Computed values

formula	space group	case	method	remark	result	expt.
tetragonal Pr2HgSi2	P4/mbm	(110) face	DFT-r2SCAN	-	surface energy 0.96 J/m²	-
rhombohedral SiAs2Se4	R-3m	(0001) face	r2SCAN+rVV10	-	ionization energy 4.90 eV	-
orthorhombic RbCu2TaSe4	Ama2	-	DFT-r2SCAN	-	bulk modulus 22 GPa	-
KLiSmTaO5	P4/nmm	-	DFT-HSE06	4f levels left out	calculated band gap 4.84 eV	-
SrAg2Al3	P6/mmm	-	DFT-r2SCAN	-	shear modulus 51 GPa; Young's modulus 125 GPa	-
cubic RbAlO2	Fd-3m	-	DFT-r2SCAN	-	density 3.71 g/cm³; energy above competing phases 22 meV/atom; cohesive energy 5.27 eV/atom	-
monoclinic Tl2HfO3	P21/m	-	DFT-r2SCAN	-	density 8.92 g/cm³; energy above competing phases 45 meV/atom; cohesive energy 5.36 eV/atom	-
monoclinic LiSnF5	C2/c	-	DFT-r2SCAN	-	density 3.77 g/cm³; energy above competing phases 36 meV/atom; cohesive energy 4.14 eV/atom	-
CaCd2P2	P-3m1	-	HSE06 with spin-orbit coupling where it matters, at 300 K	-	density-of-states mass of the holes in HSE06 0.70 mₑ	-
orthorhombic Zr2Ni3P3	Pnma	-	DFT-r2SCAN	-	bulk modulus 184 GPa	-
ScNi2Sb2	P4/nmm	-	DFT-r2SCAN	-	magnetic moment 0.00 μB per atom	-
orthorhombic Na2TeO4	Pbcn	-	r2SCAN+rVV10	-	density 4.40 g/cm³; energy above competing phases -17 meV/atom; cohesive energy 3.91 eV/atom	density 4.28 g/cm³ (orthorhombic, measured density)
Zn2SnGeN4	Pmn21	-	DFT-r2SCAN	-	density 6.34 g/cm³; energy above competing phases 11 meV/atom; cohesive energy 3.83 eV/atom	-
orthorhombic Cs2MnS2	Ibam	-	r2SCAN+rVV10	-	magnetic moment 0.00 μB per atom	-
CsCd(NO3)Cl2	P63/mmc	-	r2SCAN+rVV10	-	magnetic moment 0.00 μB per atom	-
Cu2CdSiSe4	Pmn21	-	derived from a search for surface states (r2SCAN)	-	share of the crystal's semilocal gap that the face keeps 100 %	-
orthorhombic Lu2Ni2Ga	Immm	-	DFT-PBEsol	-	density 10.56 g/cm³; states at Fermi level 0.55 per eV per atom	-
hexagonal CeIr2B	P6222	(11-20) face	DFT-r2SCAN	-	surface energy 1.61 J/m²	-
orthorhombic Y2AlGe3	Pnma	-	DFT-PBEsol	-	mean energy of a set of vacancies 0.95 eV	-
triclinic Sc4Hf3O12	P-1	interstitial Ni atom	r2SCAN, against HSE06's band edges	-	defect's donor level, below the conduction-band bottom 1.92 eV; defect's acceptor level, above the valence-band top 4.88 eV; defect's deepest level, from the nearer band edge 2.10 eV	-
YTi4N5	I4/m	-	DFT-r2SCAN	-	density 5.55 g/cm³; energy above competing phases 147 meV/atom; cohesive energy 6.48 eV/atom; states at Fermi level 0.43 per eV per atom	-
tetragonal Cu2InO4	I41/a	-	DFT-r2SCAN	-	magnetic moment 0.00 μB per atom	-
orthorhombic HfTaRe	Imma	(013) face	DFT-r2SCAN	-	surface energy 3.04 J/m²	-
monoclinic AgAsO3	C2/c	-	DFT-r2SCAN	-	volume 14.3 Å³ per atom	AgAsO3 (Pca21): volume 13.57 Å³/atom (diffraction)
triclinic Cu13Ga2	P-1	-	DFT-r2SCAN	-	density 9.04 g/cm³; energy above competing phases 13 meV/atom; cohesive energy 3.80 eV/atom; states at Fermi level 0.28 per eV per atom	-
trigonal Zr2Be2In	P-3m1	-	DFT-r2SCAN	-	volume 18.3 Å³ per atom	-
MnFe2Ge3	Cmmm	(010) surface	DFT-r2SCAN	-	surface energy 1.33 J/m²	-
tetragonal Sr16Rh8Ta7PO48	I4/m	(101) face	DFT-r2SCAN	may be polar	surface energy 1.51 J/m²	-
Heusler Ru2FeSn	-	(311) face	r2SCAN+rVV10	-	work function 4.38 eV	-
Th6Mn23-type Y6Fe23	-	(311) face	DFT-r2SCAN	-	surface energy 1.88 J/m²	-
rhombohedral MgScAlO4	R3m	-	TASK	-	calculated excess of the least direct gap over the band gap in TASK 0.28 eV	-
monoclinic Bi3InSn2Se8	C2/m	-	r2SCAN+rVV10	-	binding energy of a hydrogen-like acceptor 3.4 meV; orbital radius of a hydrogen-like acceptor 42.7 Å; static permittivity that screens a point charge 49.5	-